DFT results

* ordered Zr0.25Ti0.75Si [Pm], +1% biaxial strain in the (001) plane, other dimensions held: r2SCAN calculated band gap 0.00 eV
* CdZrNi2In [Cmmm], -1% uniaxial strain along [001]: PBEsol volume 16.6 Å³/atom
* wurtzite GaAs: PBE+D3(BJ) lowest optical phonon at the zone centre (negative if imaginary) 52.00 cm⁻¹
* CaRuO3 [I4/mcm]: PBEsol volume 11.3 Å³/atom [observed: CaRuO3 (Pnma): volume 11.29 Å³/atom (diffraction)]